At the HSE06+D3 level, Ga2TeSe (P-3m1) (at 2 GPa) shows a calculated direct band gap of 0.972 eV. Experimentally, GaTe0.5Se0.5 (alloy, monoclinic, C2/m) has a band gap of 1.8 eV (nanostructure, photoluminescence). According to BLYP, CsRb2Ag3As2 (R-3m) has a directional harmonic mean hole mass ⟨1/m_h*⟩⁻¹ of 0.810 m_0. According to DFT-HSE06, Na2ZrSeO6 (R-3) (-1% biaxial strain in the (0001) plane) has a unit-cell edge length a of 5.318 angstrom, a unit-cell parameter c of 13.27 angstrom, a ρ_calc of 4.784 g/cm^3, a nearest-neighbor distance averaged over all atoms of 1.921 angstrom, a shortest Zr–X distance (X in the first shell) of 2.057 angstrom and a distance from zirconium to the furthest atom in its first coordination sphere of 2.057 angstrom. At the PET-OMAD-S (machine-learned potential) level, rhombohedral CaInBr₃ (R3m) (remark: without LO-TO splitting) shows a top zone-centre optical mode of 204 cm⁻¹. At the DFT-PBEsol level, cubic Ca₆HfS₈ (Fm-3m) (under uniaxial strain of +1.5% in the [111] direction) shows a directional harmonic mean hole mass ⟨1/m_h*⟩⁻¹ of 0.608 m_0, an energy difference ΔE with respect to the unstrained lattice of 1.177 meV per atom and a σ (uniaxial, tension positive) of 1.161 GPa. At the DD-r2SCANH level, CAl4Cl6O (R3m) shows a calculated direct band gap of 4.722 eV. At the Stillinger-Weber (force field) level, monoclinic Hg₂Cd₂S₃Te (Cm) shows a bulk elastic modulus of 59 GPa. At the DFT-PBEsol level, trigonal Bi₂O₃ (P31c) (biaxially strained by -3.6% in the (0001) plane) shows a calculated VBM–CBM gap of 1.41 eV. Experimentally, unstrained Bi2O3 (α, monoclinic, P21/c) has a band gap of 2.8 eV. At the WC level, Ba2HgSe2F2 (P-4m2) shows a directional harmonic mean hole mass ⟨1/m_h*⟩⁻¹ of 0.635 m_0, a shear modulus (VRH average) of 23.76 GPa, a polycrystalline Young's modulus (Hill) of 61.43 GPa, an elastic stiffness constant C11 of 91.98 GPa and an elastic stiffness constant C12 of 26.72 GPa. At the DFT-r2SCAN level, Sn4Si3 (R3m) (+1% biaxial strain in the (0001) plane) shows an out-of-plane strain normal to (0001) of -0.464 %. According to DFT-PBEsol, orthorhombic Ba₃VN₃ (Cmcm) (using the Sr₃VN₃ cell parameters) has a calculated VBM–CBM gap of 0.00 eV. At the DFT-PBEsol level, tetragonal Na₄UO₅ (I4/m) shows a volume per atom of 13.1 Å³/atom.